First-principles data

Calculations on neutral P on the Cr site (P_Cr) in CrPd5P (space group P4/mmm) (relative to the pure elements, supercell of 28 atoms) with BLYP (remark: doubtful: it includes the strain energy of another functional's geometry) yield an E_f of 0.43 eV.
Calculations on Cd4ZnHgSe5Te (space group Cm) with DFT-PBEsol yield an E_f of -0.47 eV/atom.
Calculations on CoNiCu2 (11-20) (space group P3m1) (t_film = 7.4 Å) with DFT (r2SCAN) yield a magnetic moment of 0.66 Bohr magnetons per atom.
Calculations on FeCoPt4Ni2 (space group I4/mmm) with DFT (r2SCAN) (remark: doubtful: it includes the strain energy of another functional's geometry) yield an E_f of -0.20 eV/atom.
Calculations on a sheet of NbWMoSe6 (space group Cm) (2 layers) with HSE06+D3(BJ) yield a work function Φ of 5.59 eV.
Calculations on a P substitutional on Te (P_Te) in La5InTe4 (space group I4/m) (1 of 16 replaced) with hybrid DFT (HSE06) yield a density of electronic states g(E) within roughly 0.4 eV on either side of the Fermi level of 0.351 states/eV per atom.
With r2SCAN+D3(BJ)-ATM, we obtain for Hf6C5O (010) (space group C2/m) (t_film = 9.8 Å) a work function Φ of 3.64 eV.
Calculations on a Mn substitutional on Ge (Mn_Ge) in chalcopyrite ZnGeAs2 (1 of 8 replaced) with DFT-PBEsol yield a calculated gap between the highest occupied and lowest unoccupied levels of 0.000 eV.
Calculations on KNaEuNbO5 (space group P4/nmm) with hybrid DFT (HSE06) yield a calculated band gap of 3.60 eV.
Calculations on the (11-20) surface of InAlO3 (space group R3c) (5.1 Å film) with DFT-PBEsol yield a calculated smallest valence-to-conduction band gap at the same k-point of 1.665 eV.
Calculations on cubic BaZrO3 (space group Pm-3m) with hybrid DFT (HSE06) yield a cell volume per atom of 14.7 Å3/atom. Experimentally, BaZrO3 (Pm-3m) has a volume of 14.73 Å³/atom (diffraction).
Calculations on a Cu substitutional on Ni (Cu_Ni) in IrNi (space group R-3m) (1 of 16 replaced) with DFT-PBEsol yield a substitutional energy of 0.22 eV.
With HISS, we obtain for CaTl2Br4 (100) (space group C2/m) (t_film = 12.2 Å) a calculated band gap of 4.63 eV.
With DFT (r2SCAN), we obtain for ThSb (space group Pm-3m) a cell volume per atom of 28.9 Å3/atom. In the lab, ThSb (Fm-3m) shows a volume of 31.52 Å³/atom (diffraction).
Calculations on Ti substituting for W in TaW2 (space group I4/mmm) (1 in 18) with DFT (r2SCAN) yield a substitutional energy of 0.45 eV.
With OFR2, we obtain for a Sc substitutional on Ru (Sc_Ru) in CsCl-type RuAl (1 of 16 replaced) a density of electronic states g(E) within roughly 0.4 eV on either side of the Fermi level of 0.764 states/eV per atom.
Calculations on LaCo2Ga5 (010) (space group Immm) (t_film = 17.1 Å) with DFT (r2SCAN) yield an average nearest-neighbor distance ⟨dNN⟩ of 2.426 Å, a slab thickness between the outermost nuclei of 16.11 Å and a shortest interatomic contact of 2.254 Å.
Calculations on a neutral vanadium vacancy defect (Va_V) in V6PdAl (space group Pm-3) (32-site supercell) with DFT (r2SCAN) yield a mean outward NN displacement Δr around the defect of -0.001 Å and a displacement d_max of the most displaced host atom of 0.107 Å.
With DFT (r2SCAN), we obtain for a neutral H vacancy defect (v_H) in Pd3TlH (space group Pm-3m) (40-site supercell) a mean outward NN displacement Δr around the defect of -0.009 Å and a displacement d_max of the most displaced host atom of 0.022 Å.
Calculations on a Zn substitutional on Sn (Zn_Sn) (5-fold site) in Ca2Pt4AuSn3 (space group C222) (1 of 9 replaced) with r2SCAN+SOC yield a density of electronic states g(E) within roughly 0.4 eV on either side of the Fermi level of 0.413 states/eV per atom.
Calculations on ZrWMoN2 (space group Cc) with hybrid DFT (HSE06) (remark: doubtful: it includes the strain energy of another functional's geometry) yield an E_f of -0.66 eV/atom.
With BEEF-vdW, we obtain for a neutral Zr vacancy defect (v_Zr) in Zr6BI12 (space group R-3) (38-site supercell) a density of electronic states g(E) within roughly 0.4 eV on either side of the Fermi level of 0.201 states/eV per atom.
With DFT-PBEsol, we obtain for a P substitutional on Se (P_Se) in Cs2Pt3Se4 (space group Fmmm) (1 of 16 replaced) a substitutional energy of 0.85 eV.
Calculations on SnPt2SSe5 (space group Cm) with HSE06+D3(BJ) (remark: doubtful: it includes the strain energy of another functional's geometry) yield an E_f of -0.46 eV/atom.